{"compound": "iron(III) selenide (Fe2Se3)", "space_group": "R-3c, No. 167", "method": "GGA-PBEsol", "formation energy [eV per atom]": -0.33}
{"compound": "In2Al3AsBi4", "space_group": "R3m", "method": "vdW-DF-cx", "density of states within about 0.2 eV of the Fermi level [states/eV per atom]": 0.085}
{"compound": "Hg2CeSr", "space_group": "P4/mmm, No. 123", "method": "HISS", "remark": "doubtful: it includes the strain energy of another functional's geometry", "energy of mixing from CeHg and SrHg in the Pm-3m structure [meV/atom]": 337.5}
{"compound": "V3B4", "space_group": "Immm, No. 71", "system": "uniaxially strained by +2% along [100]", "measured": "unstrained V3B4 (Immm): volume = 8.62 Å³/atom (295 K, diffraction)", "method": "HISS", "volume [Å³ per atom]": 8.3}
{"compound": "Ca2AuCu", "space_group": "P4/mmm", "method": "r²SCAN", "density [g/cm³]": 6.212, "mean distance to the nearest neighbour [Å]": 3.093, "lattice constant a [Å]": 5.032, "lattice constant c [Å]": 3.597, "mean distance from the Cu site to its 8 nearest neighbours [Å]": 3.093}
{"compound": "Ga4NAs2Bi", "space_group": "I-42m, No. 121", "method": "PET-OMat-S (machine-learned potential)", "elastic constant C44 [GPa]": 52.53, "Poisson's ratio (Hill average)": 0.251, "longitudinal speed of sound in a polycrystal [km/s]": 4.363, "transverse speed of sound in a polycrystal [km/s]": 2.515, "elastic Debye temperature [K]": 297.8}
{"compound": "V2HfScP2", "space_group": "I4mm, No. 107", "method": "HSE", "volume [Å³ per atom]": 14.9}
{"compound": "FeCrF6", "space_group": "R-3, No. 148", "method": "GGA-PBEsol", "remark": "not the ground state", "longitudinal speed of sound in a polycrystal [km/s]": 4.394, "transverse speed of sound in a polycrystal [km/s]": 3.105, "elastic Debye temperature [K]": 429.9}
{"compound": "Rb2KAlF6", "space_group": "P-3m1", "method": "SevenNet-l3i5 (machine-learned potential)", "lowest optical phonon at the zone centre (negative if imaginary) [cm⁻¹]": -49.11}
{"compound": "fluorite-type strontium chloride", "space_group": "Fm-3m, No. 225", "measured": "electronic permittivity = 2.86 (single crystal, 300 K, from classical oscillator fit to measured reflectivity, far-infrared reflectivity), refractive index = 1.6", "method": "GGA-PBEsol", "mean electronic relative permittivity": 3.017, "long-wavelength refractive index (mean over directions)": 1.737, "birefringence (extraordinary less ordinary index)": 0.000}
{"compound": "MgBaO2", "space_group": "P4/nmm, No. 129", "method": "r²SCAN", "formation energy [eV per atom]": -2.83}
{"compound": "SnCdK2Br6", "space_group": "R3, No. 146", "method": "AM05", "hole mass (harmonic mean over directions) [m_e]": 0.882}
{"compound": "CuAsS", "space_group": "P-3m1, No. 164", "system": "(10-10)-plane biaxial strain: -1.6%", "method": "MACE-MPA-0 (machine-learned potential)", "remark": "without LO-TO splitting", "highest zone-center phonon [cm⁻¹]": 315}
{"compound": "Be4TeO3", "space_group": "P-43m, No. 215", "method": "GGA-PBEsol", "remark": "doubtful: the cell and its end members may not have kept one structure", "energy of mixing from BeTe and BeO in the F-43m structure [meV/atom]": 728.5}
{"compound": "Ru3ZrSc2Si3", "space_group": "Amm2, No. 38", "method": "r²SCAN", "density [g/cm³]": 6.748, "mean distance to the nearest neighbour [Å]": 2.553, "lattice constant a [Å]": 3.467, "lattice constant b [Å]": 11.80, "lattice constant c [Å]": 6.842, "mean distance from the Zr site to its 11 nearest neighbours [Å]": 2.856}
{"compound": "Mn3Nb2Ti", "space_group": "P4/mmm, No. 123", "system": "uniaxially strained by +0.5% along [100]", "method": "GGA-PBEsol", "lowest optical phonon at the zone centre (negative if imaginary) [cm⁻¹]": 97.99}
{"compound": "TlAl2Ir3Mn3Ta3", "space_group": "Imm2, No. 44", "method": "HISS", "computed band gap [eV]": 1.36}
{"compound": "Cu2InGa", "space_group": "P4/mmm", "method": "r²SCAN", "remark": "without LO-TO splitting", "highest zone-center phonon [cm⁻¹]": 169}
{"compound": "Ga2AsSb", "space_group": "P3m1, No. 156", "system": "under 2 GPa pressure", "method": "WC", "volume [Å³ per atom]": 25.0}
{"compound": "Ni5Fe", "space_group": "P4/mmm, No. 123", "method": "WC", "density of states within about 0.2 eV of the Fermi level [states/eV per atom]": 1.296, "spin polarisation near the Fermi level [%]": -70.79, "largest spin moment on one atom [μB]": 2.597}
{"compound": "AlTaZrC", "space_group": "P-6m2, No. 187", "method": "HSEsol", "computed band gap [eV]": 0.00}
{"compound": "AlPd5Ge", "space_group": "P4/mmm, No. 123", "method": "GGA-PBEsol", "remark": "without LO-TO splitting", "highest zone-center phonon [cm⁻¹]": 258}
{"compound": "Hf2SrCa2O7", "space_group": "I4/mmm, No. 139", "method": "r²SCAN+D3(BJ)", "formation energy [eV per atom]": -3.53}
{"compound": "Pt4VMnNb2", "space_group": "Cmmm, No. 65", "method": "GGA-PBEsol", "density of states within about 0.2 eV of the Fermi level [states/eV per atom]": 0.668, "spin polarisation near the Fermi level [%]": 11.37, "shear modulus (Hill average) [GPa]": 129.2, "Young's modulus (Hill average) [GPa]": 330.5, "largest spin moment on one atom [μB]": 2.794, "Poisson's ratio (Hill average)": 0.279}
{"compound": "Al2Hf4CB", "space_group": "P-3m1, No. 164", "method": "r²SCAN", "resistivity from phonons at 300 K (in the basal plane) [μΩ cm]": 27.61, "resistivity from phonons at 300 K (along c) [μΩ cm]": 286.2, "electron-phonon coupling constant λ": 0.620, "electrons' mean free path at 300 K [nm]": 4.648}
{"compound": "Zn2CdMg2Te5", "space_group": "Imm2, No. 44", "method": "GGA-PBEsol", "lowest optical phonon at the zone centre (negative if imaginary) [cm⁻¹]": 29.99, "mean electronic relative permittivity": 7.470, "mean lattice thermal conductivity at 300 K [W/(m K)]": 5.031, "mean lattice thermal conductivity at 300 K with a single isotope of each element [W/(m K)]": 5.149, "long-wavelength refractive index (mean over directions)": 2.733}
{"compound": "Mo3V", "space_group": "Fm-3m, No. 225", "method": "RPA@r²SCAN", "formation energy [eV per atom]": -0.10}
{"compound": "CoNiZn2", "space_group": "P4/mmm", "method": "GGA-PBEsol", "resistivity times mean free path, ρλ (mean over directions) [10⁻¹⁶ Ω m²]": 12.14, "resistivity times mean free path, ρλ (in the basal plane) [10⁻¹⁶ Ω m²]": 11.13, "resistivity times mean free path, ρλ (along c) [10⁻¹⁶ Ω m²]": 14.82, "Poisson's ratio (Hill average)": 0.316, "longitudinal speed of sound in a polycrystal [km/s]": 5.577, "transverse speed of sound in a polycrystal [km/s]": 2.890}
{"compound": "CdSnSSe", "space_group": "P-6m2", "method": "rev-vdW-DF2", "remark": "doubtful: the gap is so narrow that the bands may be crossed or inverted", "computed smallest direct gap [eV]": 0.208}
{"compound": "calcium magnesium oxide (CaMgO2)", "space_group": "Pmmn, No. 59", "method": "HSE", "computed band gap [eV]": 5.94}
{"compound": "AlGa3Si2O10", "space_group": "Pnn2", "method": "HISS", "computed band gap [eV]": 6.78}
{"compound": "HfZnO3", "space_group": "R3c, No. 161", "system": "uniaxially strained by +0.75% along [1-100]", "method": "GLLB-SC", "computed band gap [eV]": 6.07}